First-principles data

| Formula | Symmetry | Case | Method | Remark | Result | observed |
|---|---|---|---|---|---|---|
| Ce2 Hf1 O6 | No. 164 | - | DFT-PBEsol | doubtful | mean electron mass 4.85 electron masses | - |
| hexagonal zinc telluride | No. 186 | - | DFT-PBE | - | computed smallest direct gap 1.402 eV | ZnTe (P63mc): band gap 2.3 eV (nanostructure, micro-photoluminescence of single nanowires at room temperature) |
| F9 Mn2 Pb1 Rb3 | No. 123 | - | PBE+U | - | net moment 0.0 μB per atom | - |
| Al1 As1 Ga2 Sb2 | No. 44 | - | PET-OMat-S (machine-learned potential) | - | volume 28 Å³ per atom | - |
| SnGeO4 | Cmmm | +2% biaxial strain in the (001) plane | DFT-PBEsol | - | volume 11 Å³ per atom | - |
| As1 B2 N1 | No. 35 | - | HSE06@PBE | - | computed band gap 1.1 eV | - |
| Zr2GeSiO8 | I-4 | +0.8% uniaxial strain along [100] | PET-OMat-S (machine-learned potential) | - | volume 10 Å³ per atom | - |
| Au1 Pd1 Sn8 | No. 21 | +1.5% biaxial strain in the (001) plane | DFT-PBE | - | longest distance from Au to its first shell of neighbours 2.951 Å; strain normal to the (001) plane -1.374 % | - |